{"compound": "hexagonal C4 V3 W1", "space_group": "P-6m2", "method": "PET-OMAD-S (machine-learned potential)", "remark": "without LO-TO splitting", "highest zone-center phonon frequency [cm⁻¹]": 683}
{"compound": "YAgSn2S4", "space_group": "P2/m", "system": "-1% uniaxial strain along [001]", "method": "PBEsol", "remark": "without LO-TO splitting", "highest zone-center phonon frequency [cm⁻¹]": 280}
{"compound": "orthorhombic C3 Ge1 Si4", "space_group": "Pmm2", "method": "PET-MAD-S 1.6 (machine-learned potential)", "remark": "without LO-TO splitting", "highest zone-center phonon frequency [cm⁻¹]": 783}
{"compound": "monoclinic Al2 S1 Se2", "space_group": "Cm", "system": "cell parameters taken from Ga2Se2S", "method": "r2SCAN+D3(BJ)", "remark": "without LO-TO splitting", "highest zone-center phonon frequency [cm⁻¹]": 454}
{"compound": "InGa2AsSb2", "space_group": "P3m1", "method": "r2SCAN", "remark": "without LO-TO splitting", "highest zone-center phonon frequency [cm⁻¹]": 223}
{"compound": "tetragonal Ag2 Cu1 Mg1", "space_group": "I4/mmm", "system": "(110) in-plane biaxial strain of +1.2%", "method": "EAM (force field)", "remark": "without LO-TO splitting", "highest zone-center phonon frequency [cm⁻¹]": 307}
{"compound": "rhombohedral As1 Ga4 In3 P6", "space_group": "R3m", "system": "(0001) in-plane biaxial strain of -3%", "method": "PBEsol", "remark": "without LO-TO splitting", "highest zone-center phonon frequency [cm⁻¹]": 387}
{"compound": "monoclinic Au1 B1 O2", "space_group": "Cc", "system": "cell parameters taken from AgBO2", "method": "r2SCAN", "remark": "without LO-TO splitting", "highest zone-center phonon frequency [cm⁻¹]": 1354}
{"compound": "orthorhombic Hf1 La2 N1", "space_group": "Immm", "method": "PET-OMat-S (machine-learned potential)", "remark": "without LO-TO splitting", "highest zone-center phonon frequency [cm⁻¹]": 477}
{"compound": "α-PbO2-type GeO2", "system": "strained +1.8% in shear between [001] and [010]", "method": "PET-OMAD-S (machine-learned potential)", "remark": "without LO-TO splitting", "highest zone-center phonon frequency [cm⁻¹]": 779, "experiment": "unstrained GeO2 (rutile-type, P42/mnm): highest zone-centre phonon 873 cm⁻¹ (300 K, micro-Raman spectroscopy)"}
{"compound": "monoclinic Bi1 Cu1 Mg1", "space_group": "C2/m", "method": "PET-OMat-S (machine-learned potential)", "remark": "without LO-TO splitting", "highest zone-center phonon frequency [cm⁻¹]": 251}
{"compound": "HfW2N2", "space_group": "Immm", "method": "HSE06", "remark": "without LO-TO splitting", "highest zone-center phonon frequency [cm⁻¹]": 615}
{"compound": "NaSiH", "space_group": "P21/m", "method": "PBEsol", "remark": "without LO-TO splitting", "highest zone-center phonon frequency [cm⁻¹]": 1788}
{"compound": "rhombohedral Mg1 Se5 Sr4", "space_group": "R-3m", "method": "PBEsol", "remark": "without LO-TO splitting", "highest zone-center phonon frequency [cm⁻¹]": 256}
{"compound": "tetragonal Mg1 Sc1 Zr2", "space_group": "P4mm", "method": "PBEsol", "remark": "without LO-TO splitting", "highest zone-center phonon frequency [cm⁻¹]": 234}
{"compound": "CdZn4S2Te3", "space_group": "R3m", "system": "-1.6% biaxial strain in the (10-10) plane", "method": "r2SCAN", "remark": "without LO-TO splitting", "highest zone-center phonon frequency [cm⁻¹]": 330}
{"compound": "tetragonal Cu1 Na4 O2 Rb1 Se1", "space_group": "P4/mmm", "method": "HSE12", "remark": "without LO-TO splitting", "highest zone-center phonon frequency [cm⁻¹]": 664}
{"compound": "Ta2PtPd", "space_group": "Cmmm", "method": "HSEsol", "remark": "without LO-TO splitting", "highest zone-center phonon frequency [cm⁻¹]": 216}
{"compound": "orthorhombic Au2 Cs1 O4 Rb1", "space_group": "Amm2", "method": "AM05", "remark": "without LO-TO splitting", "highest zone-center phonon frequency [cm⁻¹]": 585}
{"compound": "tetragonal O2 Sb2 Te1", "space_group": "I4/mmm", "method": "PBEsol", "remark": "without LO-TO splitting", "highest zone-center phonon frequency [cm⁻¹]": 372}
{"compound": "monoclinic Cd2 Hg2 S3 Se1", "space_group": "C2", "method": "r2SCAN", "remark": "without LO-TO splitting", "highest zone-center phonon frequency [cm⁻¹]": 276}
{"compound": "monoclinic Br2 Cd1 F1 Tl1", "space_group": "P21/m", "system": "(001) in-plane biaxial strain of -0.5%", "method": "r2SCAN+rVV10", "remark": "without LO-TO splitting", "highest zone-center phonon frequency [cm⁻¹]": 334}
{"compound": "rhombohedral C2 Cd1 Ni1 O6", "space_group": "R-3", "system": "(0001) in-plane biaxial strain of +1%", "method": "PBEsol", "remark": "without LO-TO splitting", "highest zone-center phonon frequency [cm⁻¹]": 1393}
{"compound": "cubic Mn1 Ni4 Sc1", "space_group": "F-43m", "method": "PBEsol", "remark": "without LO-TO splitting", "highest zone-center phonon frequency [cm⁻¹]": 387}